Compound; Symmetry; Case; Method; Atomic volume [Å³/atom]; experiment
rock-salt TiN; Fm-3m; +1.2% uniaxial strain along [001]; DFT (PBE); 9.7; unstrained TiN (Fm-3m): volume = 9.51 Å³/atom (diffraction)
Al2TaTi; I4/mmm; -; DFT (PBEsol); 16.0; -
AlSc3N; Pm-3m; -; DFT (PBEsol); 16.7; -
Al4Sb3P; P-43m; -; DFT (PBEsol); 26.8; -
rutile SnO2; -; +3% (001) biaxial strain; PET-MAD-S 1.6 (machine-learned potential); 12.6; unstrained SnO2 (P42/mnm): volume = 11.91 Å³/atom (diffraction)
fcc Au; -; -; vdW-DF-cx; 17.5; volume = 16.88 Å³/atom (293 K, diffraction)
C; Fd-3m; at 5 GPa; MEAM (force field); 5.6; C (Fd-3m) at ambient pressure: volume = 5.67 Å³/atom (313 K, diffraction)
Li2O; Fm-3m; +2% biaxial strain in the (001) plane; DFT (LDA); 7.9; unstrained Li2O (Fm-3m): volume = 8.26 Å³/atom (diffraction)
AlCu; R-3m; -; EAM (force field); 14.4; AlCu (C2/m): volume = 14.03 Å³/atom (diffraction)
Hg2Ca; P6/mmm; -; DFT (r2SCAN); 25.5; -
CsCl-type AgSc; -; -; DFT (r2SCAN); 20.0; volume = 19.86 Å³/atom (diffraction)
Al3P2N; P3m1; -; PET-OMat-S (machine-learned potential); 17.2; -
NaTl-type LiZn; Fd-3m; -; PBE+D3(BJ); 13.5; volume = 15.14 Å³/atom (diffraction)
α-quartz SiO2; -; at 2 GPa; Vashishta (force field); 12.0; SiO2 (P3221) at ambient pressure: volume = 12.56 Å³/atom (diffraction)
NaNCSe; R3m; -; DFT (PBEsol); 21.4; -
zinc-blende ZnO; -; [110] axis strained uniaxially by +2.4%; DFT (PBE); 12.5; unstrained ZnO (P63mc): volume = 11.90 Å³/atom (293 K, diffraction)
L12 Pd3Ti; -; [001] axis strained uniaxially by -1.6%; SevenNet-0 (machine-learned potential); 15.1; unstrained Pd3Ti (Pm-3m): volume = 13.94 Å³/atom (diffraction)
Sc2BC2; I4/mmm; -; DFT (PBEsol); 11.5; -
cubic GaSb; -; -2.4% (001) biaxial strain; DFT (PBE); 29.2; -
rutile HfO2; -; -; DFT (PBEsol); 12.5; HfO2 (P21/c): volume = 11.53 Å³/atom (diffraction)
ZnMgSSe; P3m1; -0.5% (0001) biaxial strain; WC; 23.0; -
La2Se2S; P-3m1; -; DFT (r2SCAN); 28.9; -
B2 TlCa; -; -; optB88-vdW; 28.8; volume = 28.47 Å³/atom (diffraction)
AuTa3; Fm-3m; -; DFT (PBEsol); 17.4; AuTa3 (Pm-3n): volume = 17.78 Å³/atom (diffraction)
θ-CuAl2; I4/mcm; at 1.5 GPa; PET-OMAD-S (machine-learned potential); 14.3; CuAl2 (I4/mcm) at ambient pressure: volume = 14.96 Å³/atom (diffraction)
AlLa2Cu3O6; C2/m; -; PBE+U; 15.5; -
tetragonal PdO; P42/mmc; at 15 GPa; DFT (PBEsol); 11.4; PdO (P42/mmc) at ambient pressure: volume = 12.23 Å³/atom (diffraction)
2H-SiC; -; -; SCAN; 10.3; volume = 10.34 Å³/atom (diffraction)
ScInN2; P-4m2; -; DFT (PBEsol); 14.8; -
ε-TiH2; -; -; DFT (LDA); 6.8; volume = 7.25 Å³/atom (diffraction)
D022 Al3V; -; at 6 GPa; DFT (PBEsol); 13.8; -
Al2SrSi2; P-3m1; -; DFT (PBEsol); 22.1; -